First-principles data

We ran MACE-MPA-0 (machine-learned potential) on rock-salt ZnO (Fm-3m) and found that its bulk modulus is 183 GPa. As measured, ZnO (Fm-3m) has a bulk modulus of 202.5 GPa (powder, 300 K, high-pressure X-ray diffraction).
When Al4P3As (I212121) is calculated with PET-MAD-S 1.6+D3(BJ) (machine-learned potential), the bulk modulus is 79 GPa.
We ran PET-OMAD-S+D3(BJ) (machine-learned potential) on orthorhombic Ga<sub>2</sub>Al<sub>3</sub>P<sub>2</sub>As<sub>3</sub> (Imm2, orthorhombic) and found that its bulk modulus is 77 GPa.
We ran rev-vdW-DF2 on CuAu-ordered AlGaN<sub>2</sub> and found that its bulk modulus is 182 GPa.
When InGaScN3 (P21) is calculated with PET-OMat-S+D3(BJ) (machine-learned potential), the bulk modulus is 145 GPa.
When trigonal BaCd<sub>2</sub>CTe (P3m1, trigonal) is calculated with PBE, the bulk modulus is 44 GPa.
When trigonal PtAu<sub>3</sub>Bi<sub>2</sub>Sn<sub>2</sub> (P3m1, trigonal) is calculated with PET-MAD-S 1.6 (machine-learned potential), the bulk modulus is 82 GPa.
We ran PET-OMat-S+D3(BJ) (machine-learned potential) on Hg2Mg3Zn3S4Se4 (P1) and found that its bulk modulus is 58 GPa.
When trigonal Sn<sub>3</sub>Ge<sub>9</sub>Si<sub>4</sub> (P3m1, trigonal) is calculated with GFN1-xTB (tight binding), the bulk modulus is 67 GPa.
When cubic Si<sub>3</sub>Ge<sub>5</sub> (P-43m, cubic) is calculated with PBEsol, the bulk modulus is 78 GPa.
When ZnCdIn4O8 (F-43m) is calculated with LDA, the bulk modulus is 155 GPa.
We ran RPBE on Zn3HgTe4 (P-43m) and found that its bulk modulus is 38 GPa.
When orthorhombic Fe<sub>2</sub>Co<sub>3</sub>ZnO<sub>8</sub> (Imm2, orthorhombic) is calculated with MACE-MPA-0 (machine-learned potential), the bulk modulus is 131 GPa.
When monoclinic HfCl<sub>4</sub> (P2/c, monoclinic) is calculated with optB88-vdW, the bulk modulus is 18 GPa.
When trigonal Pt<sub>4</sub>SeS<sub>7</sub> (P3m1, trigonal) is calculated with PBE+D3(BJ), the bulk modulus is 60 GPa.
We ran PET-OMAD-S (machine-learned potential) on monoclinic Hg<sub>3</sub>ZnSe<sub>2</sub>Te<sub>2</sub> (Cm, monoclinic) and found that its bulk modulus is 47 GPa.
When zinc-blende AlP is calculated with GFN1-xTB (tight binding), the bulk modulus is 66 GPa. Experimentally, AlP (F-43m) has a bulk modulus of 95 GPa.
When monoclinic TiTa<sub>3</sub>O<sub>8</sub> (P2/m, monoclinic) is calculated with PET-OMat-S (machine-learned potential), the bulk modulus is 221 GPa.
When monoclinic TiSiN<sub>2</sub>O (Cc, monoclinic) is calculated with SevenNet-l3i5 (machine-learned potential), the bulk modulus is 116 GPa.
We ran GFN1-xTB (tight binding) on monoclinic InGa<sub>3</sub>Al<sub>2</sub>P<sub>6</sub> (C2, monoclinic) and found that its bulk modulus is 71 GPa.
We ran r2SCAN+D3(BJ) on trigonal In<sub>6</sub>As<sub>3</sub>Sb<sub>2</sub>P (P31m, trigonal) and found that its bulk modulus is 53 GPa.
When monoclinic In<sub>2</sub>GaSe<sub>3</sub> (Cm, monoclinic) is calculated with PET-OMat-S+D3(BJ) (machine-learned potential), the bulk modulus is 28 GPa.
When orthorhombic HfZrSiN<sub>4</sub> (I2<sub>1</sub>2<sub>1</sub>2<sub>1</sub>, orthorhombic) is calculated with MACE-MPA-0 (machine-learned potential), the bulk modulus is 154 GPa.
We ran EAM (force field) on orthorhombic Co<sub>2</sub>Ni<sub>2</sub>CuPd<sub>3</sub> (Pmm2, orthorhombic) and found that its bulk modulus is 156 GPa.